Calculations on ErZn₂ (Imma) with HSE yield a calculated VBM–CBM gap of 0.00 eV.
Calculations on the (101̄0) face of ZrCuAl (P6̄2m) (22.7 Å thick film) with HSE yield a calculated VBM–CBM gap of 0.00 eV.
With HSE, we obtain for U₂Ir₂In (P4/mbm) a calculated VBM–CBM gap of 0.00 eV.
Calculations on the (101̄0) face of IrZnGa (P6̄2m) (8.2 Å thick film) with r²SCAN yield a calculated VBM–CBM gap of 0.00 eV.
Calculations on the (010) surface of HgZn2Te3 (Imm2) (19.7 Å film) with HISS+SOC yield a calculated VBM–CBM gap of 1.68 eV.
Calculations on ZnInGaSe₂Te₂ (C2) with B3LYP yield a calculated VBM–CBM gap of 2.05 eV.
With HSE, we obtain for the (110) face of Sc₃Ru₂Cu (P4/mmm) (6.8 Å thick film) a calculated VBM–CBM gap of 0.00 eV.
Calculations on the (010) surface of Pb2CdS2Se (P1) (4.2 Å film) with r²SCAN+rVV10 yield a calculated VBM–CBM gap of 2.05 eV.
Experiment gives In2S3 (β, I41/amd) a band gap of 2.0 eV. Calculations on diindium trisulfide (P2₁/m) with LDA yield a calculated VBM–CBM gap of 1.03 eV.
With GGA-PBEsol, we obtain for the (100) face of Mg₃Ir₂Cu (Cmmm) (8.6 Å thick film) a calculated VBM–CBM gap of 0.00 eV.
With HSE, we obtain for the (010) face of ScPd₆Ga₂ (C2/m) (9.0 Å thick film) a calculated VBM–CBM gap of 0.00 eV.
With r²SCAN, we obtain for a slab cut parallel to the (101) plane of MgTi₂Ir₂ (film thickness ~11 Å, plane indexed on the ordered lattice, Co replacing the outermost Ir atoms) a calculated VBM–CBM gap of 0.00 eV.
When bulk VN (NaCl type, Fm-3m) is measured, the band gap is 0 eV (a metal, no gap). Calculations on the (110) face of vanadium(III) nitride (I4₁md) (6.6 Å thick film) with HSE yield a calculated VBM–CBM gap of 0.87 eV.
With HSE, we obtain for Ca₄H₆BrCl (C2/m) a calculated VBM–CBM gap of 2.58 eV.
With HSE, we obtain for VNbO4 (I41/a) a calculated VBM–CBM gap of 2.27 eV.
With r²SCAN+rVV10, we obtain for Pb₄O₂SBr₂ (C2/m) a calculated VBM–CBM gap of 2.06 eV.
With HSE12s, we obtain for the (001) face of NiCuAl (Cmcm) (7.6 Å thick film) a calculated VBM–CBM gap of 0.00 eV.
With SOGGA, we obtain for YRhZn₃Cd (R3m) a calculated VBM–CBM gap of 0.29 eV.
Calculations on rhombohedral barium bismuth oxide with r²SCAN+rVV10 yield a calculated VBM–CBM gap of 0.35 eV.
Calculations on Cs3RbPt2Bi4 (Amm2) with PBE0 yield a calculated VBM–CBM gap of 1.61 eV.
Calculations on Au₅Cu (Amm2) with HSE yield a calculated VBM–CBM gap of 0.00 eV.
Calculations on the (001) surface of Al5Se8 (F-43m) (5.2 Å film) with HSE yield a calculated VBM–CBM gap of 0.00 eV.
Calculations on the (100) face of AlB₂N₂P (I4̄m2) (5.9 Å thick film) with r²SCAN+D3(BJ)-ATM (remark: doubtful: the cells may differ in a second way, such as a distortion that only some of them made, so their differences needn't come from the stated change) yield a calculated VBM–CBM gap of 0.97 eV.
With HSE12s, we obtain for the (100) face of Hf₅In₂ (C2/m) (18.9 Å thick film) a calculated VBM–CBM gap of 0.00 eV.
Calculations on K₂IClF₂ (I4mm) with HSE12s yield a calculated VBM–CBM gap of 2.79 eV.
Calculations on the (100) face of BaMgAsF (P4/nmm) (8.7 Å thick film) with N12-SX yield a calculated VBM–CBM gap of 1.92 eV.
With evGW0@r²SCAN, we obtain for ordered Ga₀.₄Al₀.₆P₀.₄Sb₀.₆ (Cm) a calculated VBM–CBM gap of 1.09 eV.
With GGA-PBEsol, we obtain for Pt₄Ag₅ (I4/mmm) a calculated VBM–CBM gap of 0.00 eV.
Calculations on Zr3V2Ag (P4/mmm) with PBEsol+DMFT yield a calculated VBM–CBM gap of 0.00 eV.
Experimentally, YTaO4 (C2/c) has an optical gap of 5.0 eV (single crystal, absorption edge from Tauc plots of polarized transmittance). Calculations on M-yttrium orthotantalate (C2/c) with MS2 yield a calculated VBM–CBM gap of 4.30 eV.
Calculations on the (100) surface of AgCu7 (I4/mmm) (9.1 Å film) with HSE yield a calculated VBM–CBM gap of 0.00 eV.
Calculations on the (100) face of iridium diboride (Pmmn) (7.8 Å thick film) with HSE12s yield a calculated VBM–CBM gap of 0.00 eV.